compound; symmetry; system; method; remark; result; expt.
Ba2BiTaO6; R-3; +2.4% biaxial strain in the (10-10) plane; DFT-r2SCAN; doubtful: the cells may differ in a second way, such as a distortion that only some of them made, so their differences needn't come from the stated change; calculated smallest direct gap 2.737 eV; Ba2BiTaO6 (R-3): band gap = 3.2 eV (film, 40 nm, optical absorption)
LaSc; P4/mmm, #123; (001) biaxial strain, ε = -2%; optB88-vdW; -; min. optical phonon freq. at Γ (imag. as negative) 142.3 cm-1; -
rhenium ditelluride; Pa-3, #205; -; DFT (LDA); doubtful: it includes the strain energy of another functional's geometry; formation energy from the elements 0.20 eV per atom; -
Zn7S6Se; Imm2, #44; (001) biaxial strain, ε = -1%; Stillinger-Weber (force field); -; "strain energy 1.406 meV atom⁻¹; avg. in-plane stress (+ = tension) -1.134 GPa"; -
BeLu2P2S; P-6m2, #187; -; DFT-HSE06; -; calculated smallest direct gap 2.195 eV; -
PbHfO2S; P4/mmm, #123; 15 GPa; DFT-PBE; -; electron band mass 0.16 m_0; -
Mo2SSe3; -; ultrathin sheet, both in-plane lattice constants changed by +1.6%; GLLB-SC; -; calculated smallest direct gap 1.794 eV; -
c-hafnium oxide; -; -; DFT-PBE; -; hole effective mass (harmonic mean over directions) 0.722 m_0; -